Within rigid-ion Morse (force field), Al3 O8 Sc1 Zn2 (R-3m) (+0.8% (0001) biaxial strain) is found to have an average volume per atom of 10 A^3/atom.
Ba1 O6 Pb1 Sn2 (Amm2) (in the unit cell of SrPbSn2O6) was studied in PBE0, where its calculated min. direct gap equals 3.998 eV.
Ge1 Ni3 O4 (Cm) (-2% uniaxial deformation along [001]) was studied in rev-vdW-DF2, where its net magnetization equals 0.5 μB per atom.
Au3 In3 N2 Sb2 (P4mm) was studied in RPBE, where its average volume per atom equals 22 A^3/atom.
Within LAK, Ag1 Bi1 In1 Ni3 (P3m1) (remark: doubtful: it includes the strain energy of another functional's geometry) is found to have a formation energy per atom of 0.3 eV per atom.
Within r²SCAN, Al1 F6 K1 Rb2 (Fm-3m) is found to have an average volume per atom of 16 A^3/atom.
PtNi3Ge2Si2 (Pm) was studied in PBE, where its mean density of states in a window of roughly ±0.2 eV centred on E_F equals 0.292 states/eV per atom.
Within PBE, Hf1 S8 Sn1 Zr2 (C2/m) (+3% (001) biaxial strain) is found to have a unit-cell parameter a of 13.15 Å, a length of lattice vector b of 7.632 Å, a c of 7.431 Å, a theoretical density of 4.049 g/cm^3, an average nearest-neighbour interatomic distance of 2.588 Å and a smallest first-neighbour distance of tin of 2.607 Å.
Within PBE0@PBE, Al2 Ga1 In3 N6 (P3m1) is found to have a calculated bandgap of 1.8 eV.
Within BLYP, Co1 Fe3 Ni2 (P3m1) is found to have a net magnetization of 1.5 μB per atom.
Ge2 Pd1 Ti1 (Pmn2_1) was studied in PBE, where its formation energy per atom equals -0.4 eV per atom.
B2 Ir2 Zn1 (I4/mmm) (-2.4% (001) biaxial strain) was studied in WC, where its energy difference ΔE with respect to the unstrained lattice equals 14.63 meV atom⁻¹.
hexagonal close-packed Rh was studied in BLYP (remark: without LO-TO splitting), where its top zone-centre optical mode equals 210 cm^-1.
Co4 N1 (Pm-3m) was studied in PBE, where its average volume per atom equals 10 A^3/atom.
ordered Ta0.5Nb0.5C (P-3m1) was studied in SevenNet-0 (machine-learned potential), where its min. optical phonon freq. at Γ (imag. as negative) equals 73.19 cm^-1.
La1 Lu1 O3 (P2_1/m) (+2% (001) biaxial strain) was studied in HSE06@PBE, where its calculated min. direct gap equals 6.189 eV. Experiment gives La1 Lu1 O3 (Pnma) an optical gap of 5.6 eV (at an unstated temperature, on a single crystal).
Within PBE, Cl4 Cr4 O1 Se3 (Pmm2) is found to have a calculated bandgap of 0.0 eV.
Within PBE, Ba1 Cu2 La1 O6 (P4/mmm) is found to have a min. optical phonon freq. at Γ (imag. as negative) of 81.60 cm^-1.
N2 Nb1 V1 (P4/mmm) was studied in r²SCAN, where its mean density of states in a window of roughly ±0.2 eV centred on E_F equals 0.479 states/eV per atom and its average Fermi velocity equals 5.163 10⁵ m/s.
fcc Ni was studied in MEAM (force field), where its longitudinal wave velocity of the polycrystalline aggregate equals 5.793 km/s, its v_t (polycrystal) equals 3.087 km/s and its θ_D from elastic constants equals 462.8 K. When it is measured, the longitudinal speed of sound is 5700 m/s (293 K), the transverse speed of sound is 3080 m/s (fcc) and the Debye temperature is 375 K (fcc).
Within EAM (force field), Al (Fm-3m) is found to have a G_Hill of 29.43 GPa, a Young's modulus (Voigt–Reuss–Hill average) of 78.43 GPa, an elastic constant C11 of 112.7 GPa, an elastic constant C12 of 60.74 GPa and an elastic constant C44 of 32.00 GPa. Measurements on Al (Fm-3m) find a shear modulus of 24.5 GPa (annealed), a Young's modulus of 70 GPa (fcc), a C11 of 108 GPa (fcc), a C12 of 62 GPa (fcc) and a C44 of 28.5 GPa (fcc).
Within LDA, corundum V2O3 (R-3c) (at 15 GPa) is found to have a DOS(E_F) of 0.580 states/eV per atom, a spin polarization around the Fermi energy of 6.14 % and a highest spin moment of any atom of 0.919 μB. As measured, V2O3 (R-3c) at ambient pressure has an ordered moment of 1.2 μB (for V).
Within PBE, a sheet of ZnGe2O3 is found to have an average nearest-neighbour interatomic distance of 2.053 Å, a height difference Δz between the highest and lowest atoms of 2.023 Å, a unit-cell parameter a of 5.288 Å, a length of lattice vector b of 16.02 Å and a mean bond length between the Ge site and its 4 nearest neighbours of 2.103 Å.
Within SevenNet-l3i5 (machine-learned potential), ordered AgAl0.5Ga0.5Se2 (I-4) is found to have an average volume per atom of 26 A^3/atom.